DFT results

[r²SCAN+rVV10] h-BN in P63/mmc, +3% uniaxial strain along [0001], other dimensions held: calculated band gap Eg = 4.3 eV; vs expt.: unstrained BN (h-BN, P63/mmc): band gap = 5.97 eV (approximate)
[GGA-PBEsol] magnesium metasilicate in Cm: conduction-band effective mass = 0.38 m_e
[LDA] CaPd2Ge2 in I4/mmm, at 8 GPa: atomic volume = 17 A^3/atom
[r²SCAN+rVV10] Ga3 S1 Te2 in I4/mmm, at 3 GPa: near-Fermi-level density of states (DOS, window half-width ≈ 0.2 eV) = 0.381 states/eV per atom
[GGA-PBE] Al1 La2 O6 Sc1 in I4/m: conduction-band effective mass = 0.68 m_e
[r²SCAN] Pb2 Se5 Sn8 Te5 in Cm: formation energy from the elements = -0.4 eV per atom
[vdW-DF] Co2 Pd3 Si10 in I4/mmm: near-Fermi-level density of states (DOS, window half-width ≈ 0.4 eV) = 0.342 states/eV per atom
[GLLB-SC] Si2GeO6 in C2, +2.4% biaxial strain in the (001) plane: conduction-band effective mass = 0.59 m_e
[SevenNet-0 (machine-learned potential)] Ag6 In1 Sn1 in P4/mmm, -1% uniaxial strain along [001]: atomic volume = 19 A^3/atom
[revPBE] Ag1 Cl1 In1 P1 in P6̄m2 (remark: doubtful: it includes the strain energy of another functional's geometry): formation energy from the elements = 0.0 eV per atom
[LDA] SbSI in Pnma: conduction-band effective mass = 0.31 m_e
[r²SCAN] As6 Ga1 In5 in P31m: single-crystal elastic constant C33 = 121.5 GPa, single-crystal elastic constant C44 = 25.20 GPa, νH = 0.281, empirically estimated Vickers hardness = 4.624 GPa, aggregate compressional wave velocity VP = 4.267 km s⁻¹, transverse acoustic velocity vT in polycrystalline form = 2.357 km s⁻¹
[HSE] Hf3 N8 Si3 in R3: calculated band gap Eg = 4.0 eV
[HSE06@PBE] O6 Pb2 Sn1 Zr1 in Amm2, +2% biaxial strain in the (001) plane: calculated min. direct gap = 3.338 eV
[GGA-PBE] B2AsSb in P-4m2, +2% biaxial strain in the (001) plane: lowest Γ-point phonon frequency excluding acoustic modes (imaginary reported as negative) = 156.1 1/cm
[GGA-PBEsol] Cd3 Mg1 Se3 Te1 in P3m1: atomic volume = 29 A^3/atom
[GGA-PBEsol] Ni7Si4 in P-6m2: near-Fermi-level density of states (DOS, window half-width ≈ 0.4 eV) = 0.478 states/eV per atom, isotropic shear modulus μ (Hill approximation) = 70.96 GPa, polycrystalline Young's modulus (Hill) = 191.1 GPa, single-crystal elastic constant C11 = 343.4 GPa, single-crystal elastic constant C12 = 208.8 GPa, single-crystal elastic constant C13 = 108.2 GPa
[HSE03] In3AlN4 in Pm: calculated band gap Eg = 1.2 eV
[MACE-MPA-0 (machine-learned potential)] N3 Ta1 W2 in Amm2, -1.5% biaxial strain in the (100) plane: atomic volume = 10 A^3/atom
[LDA] Cd1 Ge2 O4 Sn1 in I4mm: atomic volume = 15 A^3/atom
[GGA-PBE] ZnSnO3 in R32: calculated band gap Eg = 1.2 eV; vs expt.: ZnSnO3 (R-3): band gap = 3.7 eV (powder, optical absorption)
[GGA-PBEsol] Al6 Nb1 Ta1 in C2/m, at 8 GPa: maximum distance from Al to its first-shell neighbors = 2.817 Å, relative volume change = -5.143 %
[r²SCAN] indium(I) chloride in Cmcm, -2.4% uniaxial strain along [010]: calculated band gap Eg = 0.9 eV
[revPBE] Ag1 Hg1 O1 in P4/mmm: near-Fermi-level density of states (DOS, window half-width ≈ 0.2 eV) = 0.412 states/eV per atom, average Fermi velocity = 5.059 10⁵ m/s